Calculated properties

Task: estimate the rev-vdW-DF2 result for the point defect O<sub>N</sub> in MoN (molybdenum mononitride) in P6<sub>3</sub>/mmc (dopant: O, 6.25%).
Answer: N(E) within ~0.4 eV of E<sub>F</sub> 0.471 states/eV per atom

Q: What does PET-MAD-S 1.6 (machine-learned potential) give for VBGe<sub>2</sub> in P3m1 (remark: without LO-TO splitting)?
A: The highest Γ-point phonon frequency is 477 cm-1.

Q: What does PET-OMat-S (machine-learned potential) give for the (001) surface of W2C in Pbcn (10.4 Å film)?
A: The surface energy per unit area is 3.0 J m-2.

When In2Ge2O7 (C2/m) is measured, the volume is 12.73 Å³/atom (300 K, diffraction).
Q: What does SevenNet-0+D3(BJ) (machine-learned potential) give for In2Ge2O7 in Fd-3m?
A: The V/N is 11 Å^3/atom.

Task: estimate the DFT-PBEsol result for Rb4SrMgZn2F12 in I4/mmm.
Answer: calculated density 4.430 g cm⁻³, mean nearest-neighbor separation 2.199 Å, cell parameter a 6.019 Å, cell length c 16.82 Å, mean bond length at the Mg site for 6-fold coordination 2.004 Å and mean bond length at the Sr site for 6-fold coordination 2.323 Å

Q: What does DFT-PBE give for the point defect Sb<sub>Sn</sub> in Sr<sub>2</sub>HfSnO<sub>6</sub> in I4/m (1/4 substitution) (remark: doubtful)?
A: The substitution energy E<sub>sub</sub> is 1.8 eV.

Q: What does HSEsol give for a 2D form of scacchite (manganese chloride) (1L) (remark: not the ground state)?
A: The net spin moment is 1.7 Bohr magnetons per atom.

Task: estimate the HSE06@PBE result for a 2D form of InGaSe<sub>2</sub> in Pm (2 layers thick).
Answer: calculated direct gap E<sub>g</sub>,dir 1.880 eV

Q: What does DFT-PBE give for KRbSn<sub>2</sub>O<sub>3</sub> in R-3m?
A: The hole eff. mass (directional harmonic avg.) is 0.247 m0, the modulus of rigidity (Hill average) is 19.17 GPa, the Young's modulus E in the Hill approximation is 45.33 GPa, the elastic stiffness coefficient c<sub>11</sub> is 72.53 GPa, the elastic stiffness coefficient c<sub>12</sub> is 20.25 GPa and the elastic stiffness coefficient c<sub>13</sub> is 4.16 GPa.

Q: What does PBE+D3(BJ) give for a P-for-Se substitution in trigonal ordered InTe₀.₂₅Se₀.₂₅S₀.₅ in P3m1 (at a (0001) biaxial strain of -1.5% (ordered structure's axes), site fraction 1/4)?
A: The cell parameter a is 3.976 Å, the cell length c is 16.45 Å, the mean distance between the dopant and its 3 nearest neighbours is 2.505 Å and the ΔV<sub>atom</sub>/V<sub>atom</sub> is -1.666 %.

Q: What does DFT-PBE give for YScInAlO<sub>6</sub> in R3?
A: The V/N is 12 Å^3/atom.

Q: What does PBE+D3(BJ) give for a sheet of WMoTe4 in Pmn21 (3 layers)?
A: The N(E) within ~0.2 eV of E<sub>F</sub> is 0.258 states/eV per atom.

Q: What does DFT-PBE give for the (010) face of TiTaSi<sub>4</sub> in Amm2 (7.1 Å slab)?
A: The N(E) within ~0.2 eV of E<sub>F</sub> is 0.465 states/eV per atom.

Task: estimate the DFT-PBEsol result for inverse spinel magnesium gallate in Imma.
Answer: cell parameter a 5.826 Å, unit-cell edge length b 5.917 Å and cell length c 8.257 Å

Q: What does SevenNet-l3i5 (machine-learned potential) give for the (100) face of PbCaO<sub>2</sub> in Pmma (9.8 Å slab)?
A: The surface energy per unit area is 0.3 J m-2.

Q: What does DFT-PBEsol give for the point defect Sb<sub>Sn</sub> in CdSnO<sub>3</sub> (cadmium metastannate) in R32 (1/6 substitution)?
A: The calculated E<sub>LUMO</sub> − E<sub>HOMO</sub> is 0.000 eV.

Q: What does DFT-PBEsol give for Cs<sub>2</sub>KTeH in P4/mmm?
A: The highest Gamma-point phonon wavenumber of the calculated cell is 808.7 cm-1.

Q: What does DFT-PBEsol give for LaYO<sub>3</sub> (lanthanum yttrium oxide) in C2/m?
A: The cell parameter a is 13.44 Å, the unit-cell edge length b is 3.812 Å, the cell length c is 6.499 Å, the calculated density is 6.237 g cm⁻³, the mean nearest-neighbor separation is 2.287 Å and the conventional unit-cell parameter β is 118.1 degrees.

Q: What does DFT-PBE give for the (11-20) surface of PtAs2 in P-3m1 (7.2 Å film)?
A: The mean nearest-neighbor separation is 2.469 Å, the film thickness t from the outermost nuclear positions is 5.442 Å and the minimum interatomic distance is 2.449 Å.

Task: estimate the SevenNet-0 (machine-learned potential) result for the point defect Al<sub>Cu</sub><sup>×</sup> (site 1 of 2) in Cu<sub>3</sub>Al<sub>5</sub> in Pmm2 (32-atom host supercell, Cu-rich regime).
Answer: E<sub>form</sub> 0.9 eV

Q: What does DFT-PBE give for a (010) film of PdNiGeSi (about 12 Å thick (on the ordered crystal's own axes), with Sn for the outermost Ge)?
A: The mean nearest-neighbor separation is 2.411 Å, the geometric thickness (center to center of the outermost atoms) is 11.34 Å and the d<sub>NN</sub> between a substituted site and the rest of the film is 2.638 Å.

Task: estimate the optB88-vdW result for Mo substituting for Nb (site 1 of 3) in Nb4As3P in C2 (1 in 16) (remark: doubtful: it includes the strain energy of another functional's geometry).
Answer: substitution energy E<sub>sub</sub> 1.0 eV

As measured, AlAs (F-43m) has an ionisation energy of 6 eV.
Task: estimate the PBE+D3(BJ) result for the (110) surface of zinc-blende AlAs in F-43m (4.1 Å film).
Answer: VBM depth below vacuum 5.6 eV

Q: What does PBE+D3(BJ) give for a 2D form of W<sub>2</sub>Se<sub>3</sub>S in Cm (1L) (remark: doubtful)?
A: The VBM depth below vacuum is 5.4 eV.

Q: What does PET-MAD-S 1.6 (machine-learned potential) give for the (11-20) surface of In3AsSb2 in P3m1 (4.5 Å film)?
A: The surface energy per unit area is 0.4 J m-2.

Q: What does r2SCANh give for the (110) surface of zinc-blende SiGe in F-43m (17.8 Å film, hydrogen-capped)?
A: The VBM depth below vacuum is 4.8 eV.

Q: What does DFT-PBEsol give for the point defect P<sub>Se</sub> in PdTeSe in P3m1 (dopant: P, 16.7%)?
A: The N(E) within ~0.4 eV of E<sub>F</sub> is 0.432 states/eV per atom.

In experiments on ZrTiO4 (Pbcn), the formation enthalpy is -2024.1 kJ/mol (298 K).
Q: What does DFT-PBE give for ZrTiO4 in P2/c?
A: The formation energy is -3.3 eV per atom.

Task: estimate the DFT (LDA) result for the (010) surface of MgZn3O4 in Cm (6.5 Å film).
Answer: EA 4.5 eV

Task: estimate the HSEsol result for CdIn<sub>2</sub>SnO<sub>6</sub> in P-3m1.
Answer: calculated largest spacing between adjacent energy levels near the Fermi level 0.649 eV and calculated E<sub>LUMO</sub> − E<sub>HOMO</sub> 0.649 eV

Task: estimate the PBE+D3 result for the point defect S<sub>N</sub> in In<sub>3</sub>NAs<sub>2</sub> in P3m1 (1/4 substitution) (remark: doubtful: it includes the strain energy of another functional's geometry).
Answer: substitution energy E<sub>sub</sub> -2.9 eV

Q: What does PBE+D3(BJ) give for the point defect V<sub>Hf</sub><sup>×</sup> (site 2 of 2) in HfZrS<sub>2</sub>Te<sub>2</sub> in Pm (24 atoms/cell)?
A: The N(E) within ~0.4 eV of E<sub>F</sub> is 0.306 states/eV per atom.